Calculated properties

Crystal; Space group; System; Functional; Remark; Bulk modulus B0 [GPa]; expt.
EuB6; Pm-3m; -; revPBE+D3; -; 158; bulk modulus = 167 GPa (single crystal, 200 K, ultrasonic)
CsH2PO4; P21/m, No. 11; -; r2SCAN+rVV10; -; 27; -
Ni2Si; Pnma; -; vdW-DF2; it relaxed far from the starting structure; 145; bulk modulus = 147 GPa (orthorhombic Pbnm, x-ray diffraction)
zinc-blende BP; -; -; r2SCAN+rVV10; -; 171; bulk modulus = 172 GPa
Cs; Im-3m; -; r2SCAN+D3; -; 2; bulk modulus = 2 GPa (300 K)
orthorhombic perovskite ScAlO3; -; -; r²SCAN; -; 229; bulk modulus = 232 GPa (orthorhombic perovskite, 298 K)
wurtzite ZnO; P63mc; -; PBE+D3; -; 136; bulk modulus = 139.4 GPa (zincite, polycrystal, 298 K, adiabatic, 99% dense, ultrasonic interferometry)
tetragonal LiYF4; -; -; HSE06+D3; -; 90; bulk modulus = 81 GPa
tetragonal BaWO4; -; -; PBE+D3, under hydrostatic pressure; -; 60; bulk modulus = 57 GPa
otavite (CdCO3); R-3c; -; B3LYP, Reuss's bound, as under hydrostatic pressure; -; 90; bulk modulus = 97 GPa
rock-salt SrSe; -; -; RPBE; -; 37; bulk modulus = 45 GPa (powder, high-pressure X-ray diffraction)
rock-salt LiCl; Fm-3m, No. 225; -; PET-MAD, Reuss's bound at 300 K, on a structure that the potential relaxed and DFT didn't; -; 31; bulk modulus = 31.9 GPa (piston volume)
filled skutterudite CeFe4P12; Im-3, No. 204; -; vdW-DF2; -; 115; bulk modulus = 162 GPa (filled skutterudite, high-pressure X-ray diffraction)
RbTi2(PO4)3; R-3c, No. 167; -; PBEsol, Reuss's bound at 300 K, on the crystal relaxed again in that; -; 117; bulk modulus = 104 GPa (R-3c, single crystal, high-pressure single-crystal XRD)
cadmoselite (CdSe); -; -; r²SCAN; -; 52; bulk modulus = 53 GPa (wurtzite)
EuIrGe3; I4mm; -; PBEsol; -; 105; bulk modulus = 100 GPa (powder, 295 K, synchrotron XRD to 38 GPa in neon)
Ti2CS; P63/mmc; -; PBE0; -; 199; bulk modulus = 140 GPa (hexagonal MAX phase, polycrystal, 298 K, sound velocities)
siderite (FeCO3); R-3c; -; r2SCAN+D4, Reuss's bound, as under hydrostatic pressure; -; 123; bulk modulus = 117 GPa (calcite structure, powder, 300 K, high-pressure XRD)
O'3-NaNiO2; C2/m, No. 12; -; r2SCAN0, Reuss's bound, as under hydrostatic pressure; -; 132; bulk modulus = 119.6 GPa (monoclinic Jahn-Teller distorted layered, 290 K, high-pressure neutron powder diffraction)
tongbaite (Cr3C2); -; -; RPBE; -; 305; bulk modulus = 319 GPa (polycrystal, ultrasonic interferometry)
rock-salt VN; -; -; revTPSS; -; 293; VN (B1, Fm-3m): bulk modulus = 268 GPa (film on MgO substrate, may not reflect bulk value)
orthorhombic LaGaO3; Pnma, No. 62; on the r2SCAN structure; RPA; -; 189; bulk modulus = 172 GPa (isothermal equation of state from diffraction to 2.2 GPa)
brucite Mg(OH)2; P-3m1; -; B3LYP, Reuss's bound, as under hydrostatic pressure; -; 22; bulk modulus = 36.7 GPa (brucite (CdI2-type, trigonal), single crystal, 300 K, Brillouin spectroscopy)
sursassite Mn2Al3Si3O11(OH)3; -; -; PBE; -; 125; -